Simulation summary

When SmScO3 (Pnma) is calculated with SCAN, the formation energy is -3.9 eV/atom.
We ran r²SCANh on cubic potassium metaniobate and found that its calculated band gap is 2.7 eV.
We ran vdW-DF3-opt2 on tetragonal YB4 (yttrium tetraboride) (P4/mbm) and found that its volume is 10 Å³/atom. Experiment gives it a volume of 10.16 Å³/atom (diffraction).
We ran LAK on marcasite-type iron diselenide and found that its elastic constant C33 is 77.9 GPa, its elastic constant C44 is 28.7 GPa and its elastic constant C66 is 44.8 GPa.
When tetragonal potassium hyperoxide (I4/mmm) is calculated with B3LYP, the volume is 18 Å³/atom. In the lab, it shows a volume of 18.16 Å³/atom (diffraction).
When orthorhombic NiNb2O6 (nickel(II) niobate) (Pbcn) is calculated with revTPSS, the lattice constant a is 14.063 Å, the lattice constant b is 5.681 Å and the lattice constant c is 5.019 Å. Measurements on it find a = 14.022, b = 5.675, c = 5.015 Å (diffraction, on the paper's own axes).
We ran vdW-DF2 on chalcopyrite lithium gallium ditelluride and found that its volume is 33 Å³/atom.
When spinel cadmium dichromium tetraoxide is calculated with BLYP (remark: of the electrons alone, at long wavelengths), the refractive index is 2.46 and the birefringence is 0.000.
When chalcopyrite copper gallium ditelluride is calculated with PBEsol, Reuss's bound at 300 K, on the crystal relaxed again in that, the bulk modulus is 54 GPa. As measured, CuGaTe2 (I-42d) has a bulk modulus of 51.5 GPa (from speeds of sound).
When hexagonal Zr5Ge3 (P63/mcm) is calculated with SCAN, the formation energy is -0.9 eV/atom.
When ferberite (FeWO4) (P2/c) (on the r2SCAN+U structure) is calculated with r²SCANh, the calculated least direct gap is 1.57 eV.
When tetragonal FeSb2O4 (P42/mbc) is calculated with HSEsol, the volume is 15 Å³/atom. When it is measured, the volume is 15.58 Å³/atom (diffraction).
We ran HSE06+D3 on Heusler Ni2TiAl and found that its spin moment of Ni is 0.20 μB.
When AlB2-type terbium diboride is calculated with optB88-vdW, the formation energy is -0.6 eV/atom.
We ran r²SCAN+D3 on orthorhombic LiNiPO4 (lithium nickel phosphate) (Pnma) (remark: without LO-TO splitting) and found that its highest zone-center phonon is 1139 cm-1.
When Cs2Ba3(P2O7)2 (P212121) is calculated with HSE06+D3, the volume is 17 Å³/atom. Experimentally, it has a volume of 17.60 Å³/atom (296 K, diffraction).